hybrid DFT (HSE06) predicts that PbSnO₃ (R3̄c, no. 167) has a calculated E_g^dir of 3.849 eV and an optical transition energy (median) of 7.797 eV. Experiment gives PbSnO3 (Fd-3m) a band gap of 2.8 eV (powder, UV-vis diffuse reflectance). HSE06+D3(BJ) predicts that 3R-Lu₂CCl₂ (ε_[11̄00] = -1%, uniaxial) has a calculated E_g^dir of 1.820 eV. HSE06+D3 predicts that ZrPtS₄ (P2/m, no. 10) (+1% strain along [001], no Poisson relaxation) has a calculated E_g^dir of 1.857 eV, a total energy per atom referenced to zero strain of 0.529 meV per atom and a longitudinal stress in uniaxial tension (+) or compression (−) of 0.943 GPa. hybrid DFT (HSE06) predicts that In₅GaP₄Sb₂ (Pmm2, no. 25) (under biaxial strain of -1.6% in the (010) plane) has a calculated E_g^dir of 0.538 eV. mTASK predicts that Ca₂MgTe₃ (Immm, no. 71) has a calculated E_g^dir of 3.712 eV. DD-r²SCANH gives YGeTaO₆ (P312, no. 149) (under biaxial strain of -3% in the (0001) plane) a calculated E_g^dir of 6.525 eV and an optical transition energy (median) of 12.25 eV. r²SCAN+D3(BJ) gives HgGaCl₄ (P1̄, no. 2) (at 2 GPa) a calculated E_g^dir of 3.147 eV. hybrid DFT (HSE06) gives Ga₂Al₆N₆AsP (Cm, no. 8) (ε_[100] = +2%, uniaxial) a calculated E_g^dir of 0.304 eV. DFT (LDA) predicts that Pb2ScO3F (P4/nmm) has a calculated E_g^dir of 2.120 eV. sX-LDA predicts that Pb2SnS3 (Pmmn) (-0.5% biaxial strain in the (001) plane) has a calculated E_g^dir of 0.848 eV. GAM predicts that Cs₂InF₅ (P4/mmm, no. 123) (under biaxial strain of -1.5% in the (001) plane) has a calculated E_g^dir of 5.083 eV. hybrid DFT (HSE06) predicts that ZnS (P63mc) (+1.5% uniaxial strain along [1-100]) has a calculated E_g^dir of 3.339 eV. In the lab, unstrained ZnS (sphalerite, F-43m) shows a band gap of 3.67 eV. PBEsol+D3(BJ) predicts that alpha-Zn₃P₂ (under biaxial strain of -2% in the (001) plane) has a calculated E_g^dir of 0.239 eV. Experiment gives unstrained Zn3P2 (P42/nmc) a band gap of 1.5 eV (300 K, direct). rVV10 gives C6H7BrO3 (P1) a calculated E_g^dir of 4.323 eV. rVV10 gives C2H6Cd (P21/c) a calculated E_g^dir of 3.561 eV. PBEsol0 predicts that Ga₄Al₃As₇ (R3, no. 146) has a calculated E_g^dir of 2.518 eV. HSE06+D3(BJ) predicts that C2F6Hg2O6S2 (P-1) (at 6 GPa) has a calculated E_g^dir of 4.836 eV. GW (G0W0@r²SCAN) predicts that InGaAlSb₃ (Cm, no. 8) (+3% strain along [001], no Poisson relaxation) has a calculated E_g^dir of 0.858 eV. PBEsol+D3(BJ) predicts that a two-dimensional crystal of InSe (+1.6% uniaxial strain along the shortest lattice vector, other dimensions fixed) has a calculated E_g^dir of 1.824 eV. r²SCAN0 predicts that In2Al4As5Sb (P3m1) has a calculated E_g^dir of 2.102 eV. HSEsol predicts that LiLuPtGe (F4̄3m, no. 216) (using the LiLuNiGe cell parameters) has a calculated E_g^dir of 2.091 eV. hybrid DFT (HSE06) gives KVCl₆ (F4̄3m, no. 216) a calculated E_g^dir of 2.005 eV. sX-LDA gives Pb2SnSiP4 (I-4) a calculated E_g^dir of 0.541 eV. hybrid DFT (HSE06) gives ZnZrF₆ (R3̄m, no. 166) (using the CdZrF₆ cell parameters) a calculated E_g^dir of 8.131 eV.